{"compound": "In2Ga2P3As", "space_group": "No. 160", "system": "uniaxial [0001] strain of +1%", "method": "HSE", "calculated energy gap [eV]": 0.95}
{"compound": "In5N2P2As", "space_group": "No. 119", "method": "PET-OMAD-S (machine-learned potential)", "lowest ω_opt(Γ) (< 0 if imaginary) [1/cm]": 40.90}
{"compound": "BeCd4Zn3Se8", "space_group": "No. 6", "method": "MACE-MPA-0+D3(BJ) (machine-learned potential)", "remark": "without LO-TO splitting", "highest phonon wavenumber at q = 0 (without LO–TO splitting) [1/cm]": 477}
{"compound": "ScGaAl2N4", "space_group": "P3m1", "method": "revPBE", "harmonic mean of the directional hole effective masses [m_e]": 0.719}
{"compound": "Mn6PbGeC2", "space_group": "No. 123", "method": "revPBE", "remark": "doubtful: the average over energy may be far from the value at the Fermi level itself, and can even change the other way", "density of states within about 0.2 eV of the Fermi energy [states/eV per atom]": 0.935, "spin polarisation of the electronic states near the Fermi level [%]": -26.35}
{"compound": "Ru4GeSi3", "space_group": "No. 146", "method": "r²SCAN", "remark": "doubtful: the gap is so narrow that the bands may be inverted", "harmonic mean of the directional hole effective masses [m_e]": 1.258}
{"compound": "Zn2Al2O5", "space_group": "No. 194", "system": "under 8 GPa", "method": "GGA-PBEsol", "cell volume per atom [A^3/atom]": 9.8}
{"compound": "Ag4CuNiIn2", "space_group": "No. 25", "method": "WC", "density of states within about 0.2 eV of the Fermi energy [states/eV per atom]": 0.404}
{"compound": "alpha-Sn", "space_group": "Fd-3m", "method": "GFN1-xTB (tight binding)", "cell volume per atom [A^3/atom]": 34.4, "lab value": "volume = 34.19 Å³/atom (diffraction)"}
{"compound": "Li3GaAs2Mo2O14", "space_group": "No. 2", "method": "r²SCAN", "calculated direct gap Eg,dir [eV]": 3.345}
{"compound": "LiTiV2O6", "space_group": "No. 8", "system": "-2.4% biaxial strain parallel to (100), zero out-of-plane strain", "method": "GGA-PBEsol", "net magnetization [Bohr magnetons per atom]": 0.30}
{"compound": "PbZnS2", "space_group": "No. 8", "system": "(010)-plane biaxial strain: -0.75%", "method": "GGA-PBEsol", "CBM effective mass [m_e]": 0.43}